Simulation summary

Crystal & Space group & Case & experimental value & Functional & Remark & Result \\
\hline
In6Se5 & C2/m & - & - & PET-MAD-S 1.6 (machine-learned potential) & - & formation energy -0.44 eV/atom \\
orthorhombic AgBiSb2Te4 & Cmmm & - & - & PBEsol & doubtful & energy relative to the I4/mmm order -19.04 meV/atom \\
monoclinic Ag3P11 & Cm & - & - & MN15-L & - & calculated band gap 1.12 eV \\
monoclinic C8H6Se2 & P2_1/c & in the unit cell of C8H6S2 & - & MACE-MPA-0+D3(BJ) (machine-learned potential) & - & lowest optical phonon at the zone centre (negative if imaginary) 34.72 cm⁻¹ \\
orthorhombic Al4Cu2Rh & Cmmm & - & - & optB86b-vdW & doubtful: it includes the strain energy of another functional's geometry & formation energy -0.48 eV/atom \\
palmierite-type Ba3Nb2O8 & - & - & a = 6.048, c = 21.289 Å (diffraction) & HSE06 & - & density 5.308 g/cm³; mean distance to the nearest neighbour 2.019 Å; lattice constant a 6.093 Å; lattice constant c 21.19 Å; mean distance from the Ba site to its first shell of neighbours 2.726 Å \\
orthorhombic C2H2N2S2 & Pbca & at p = 1.5 GPa & - & HSE06+D3(BJ) & - & calculated band gap 3.75 eV \\
tetragonal Ga2GeIr4SnSr4 & I4mm & - & - & r2SCAN & - & volume 24.1 Å³/atom \\
monoclinic CrPt3Se8 & C2/m & - & - & HSE06 & - & net magnetic moment 0.23 μB/atom \\
monoclinic Ge4IrPd3 & Pm & - & - & SevenNet-l3i5 (machine-learned potential) & - & shear modulus (Hill average) 26.23 GPa; Young's modulus (Hill average) 73.35 GPa; Poisson's ratio (Hill average) 0.398; longitudinal speed of sound in a polycrystal 3.923 km/s; transverse speed of sound in a polycrystal 1.613 km/s; elastic Debye temperature 213.4 K \\
tetragonal Al4Co5 & I4/mmm & -4.5% biaxial strain in (001), no Poisson relaxation & - & PBEsol & - & density of states within about 0.2 eV of the Fermi level 1.104 states/eV per atom; spin polarisation near the Fermi level -32.28 %; largest spin moment on one atom 0.386 μB; magnetocrystalline anisotropy (positive for an easy axis) -0.018 meV/atom; magnetocrystalline anisotropy per volume (positive for an easy axis) -0.270 MJ/m³; orbital moment of the most magnetic element 0.020 μB \\
tetragonal BaO6Ta4 & P4/mmm & - & - & r2SCAN & - & volume 13.1 Å³/atom \\